First-principles data

- NaLi3Cl4 (space group Pm-3m): PBE0 magnetic moment 0.00 μ_B/atom
- orthorhombic Tl₃BaBr₅ (space group P2₁2₁2₁, #19): HSE theoretical energy band gap 4.16 eV
- Cu2(OH)Cl3 (space group P-1): r²SCAN+rVV10 maximum on-site magnetic moment 0.60 μB, saturation magnetic polarisation Js 0.00 T, magnetic energy difference ΔE = E_other − EFM (lowest-energy other order) -9 meV per magnetic atom
- Ca2Mg15Al2 (space group R-3m): r²SCAN magnetic moment 0.00 μ_B/atom
- Cs2KLiBr4 (space group P42/mcm): r²SCAN+rVV10 crystallographic density Dx 3.55 g cm⁻³, decomposition energy ΔEd (compound minus competing phases) 82 meV atom⁻¹, E_coh per atom 3.13 eV/atom
- tetragonal RbLiZnS₂ (space group I4̄m2, #119): r²SCAN+rVV10 magnetic moment 0.00 μ_B/atom
- BaTh6Pt3 (space group P63mc): r²SCAN magnetic moment 0.00 μ_B/atom
- monoclinic Li₆Mn₃O₂F₈ (space group Pm, #6): r²SCAN+U crystallographic density Dx 3.31 g cm⁻³, decomposition energy ΔEd (compound minus competing phases) 70 meV atom⁻¹
- hexagonal Tm₂TaOs₃ (space group P6₃/mmc, #194), nonmagnetic calculation: GGA-PBE bulk modulus B0 189 GPa
- cubic TaVCo₂ (space group Fm3̄m, #225): r²SCAN crystallographic density Dx 10.88 g cm⁻³, decomposition energy ΔEd (compound minus competing phases) -12 meV atom⁻¹, E_coh per atom 5.71 eV/atom, Fermi-level density of states 0.49 per eV per atom
- MgZrF6 (space group Cmcm): the RPA on the volume (on PBEsol's orbitals) RPA atomic volume 17.31 A^3/atom
- CdAl2Se4 (space group P-42m): the learned potential PET-MAD, at its own relaxed structure and not DFT's volume per atom (ML potential) 28.12 A^3/atom, MLIP formation energy -0.746 eV/atom, energy with respect to competing phases using a machine-learning interatomic potential 234 meV atom⁻¹ [measured: CdAl2Se4 (I-4): volume = 25.20 Å³/atom (diffraction)]
- TiMnCo2H (space group Immm), transition: Curie: PBE force theorem Curie–Weiss temperature from the magnetic force theorem 756 K
- hexagonal NaCu₃S₃ (space group P6̄m2, #187): r²SCAN (remark: the magnetic order is undecided) maximum on-site magnetic moment 0.34 μB, saturation magnetic polarisation Js 0.09 T, spin polarization ratio at the Fermi energy (absolute value) 5 %
- ScWO4 (space group Pnc2): r²SCAN+U largest altermagnetic band splitting 0.23 eV, average altermagnetic (AM) splitting of opposite-spin bands 0.080 eV, energy of the lowest non-altermagnetic order relative to the lowest altermagnetic order -0.2 meV per magnetic atom
- rhombohedral K₂BaSnI₆ (space group R3, #146): r²SCAN magnetic moment 0.00 μ_B/atom